Simulation summary

[PET-OMAD-S (machine-learned potential)] MgBeSi2As2P2 [C2, #5]: compression modulus = 76 GPa
[SevenNet-l3i5+D3(BJ) (machine-learned potential)] Sr3SnGe2F18 [R32, #155]: compression modulus = 37 GPa
[DFT-PBEsol] CdMg2S2Se [Cm, #8]: compression modulus = 55 GPa
[DFT (r2SCAN)] AgZnCdTlS4 [I-4]: compression modulus = 62 GPa
[EAM (force field)] Ni8Au [I4/mmm, #139]: compression modulus = 170 GPa
[DFT-PBEsol] Au5Ag6Ga [Immm, #71]: compression modulus = 138 GPa
[DFT-PBEsol] VTa3NbC5 [R3m]: compression modulus = 332 GPa
[PET-MAD-S 1.6 (machine-learned potential)] BeCd3TeSe3 [R3m, #160]: compression modulus = 50 GPa
[PET-OMat-S (machine-learned potential)] La2CeIn2 [Immm, #71] (remark: doubtful: it relaxed to a cell whose proportions differ from the given one's by over 8%): compression modulus = 37 GPa
[PET-OMat-S (machine-learned potential)] Ca3Mn2CoRu3P6 [F222, #22]: compression modulus = 84 GPa
[PET-OMat-S (machine-learned potential)] RbKCdSn [Amm2, #38]: compression modulus = 12 GPa
[DFT (r2SCAN)] La3MnInS7 [P63] (remark: not the ground state): compression modulus = 54 GPa
[DFT-PBEsol] ordered Cd0.75Zn0.25S0.75Te0.25 [Cm, #8]: compression modulus = 56 GPa
[MACE-MPA-0 (machine-learned potential)] Cs4CuAg3O4 [Fmm2]: compression modulus = 23 GPa
[PET-OMAD-S (machine-learned potential)] BaPd2InGe [P4/nmm, #129]: compression modulus = 78 GPa
[PET-OMAD-S (machine-learned potential)] Zr4Pt2Pd2Al3Ga [Imm2]: compression modulus = 133 GPa
[DFT-PBEsol] Li2SiS3 [Cmc2_1, #36]: compression modulus = 39 GPa
[DFT-PBEsol] ordered Al0.75Ga0.25Sb0.75As0.25 [R3m, #160]: compression modulus = 57 GPa
[MACE-MPA-0 (machine-learned potential)] BaMg3Ga2 [C2/m, #12]: compression modulus = 33 GPa
[DFT-PBEsol] NaSr4B3N6 [Im-3m, #229]: compression modulus = 79 GPa
[DFT-PBEsol] BP [P4_2/mnm, #136]: compression modulus = 155 GPa; vs observed: BP (zinc blende, F-43m): bulk modulus = 173 GPa (elastic measurements)
[DFT-PBEsol] AgLaO2 [R-3m]: compression modulus = 102 GPa
[DFT-PBEsol] PtNiAl2 [Fm-3m, #225]: compression modulus = 187 GPa
[DFT-PBEsol] Ta5Cu4Ge4 [I4/m, #87]: compression modulus = 197 GPa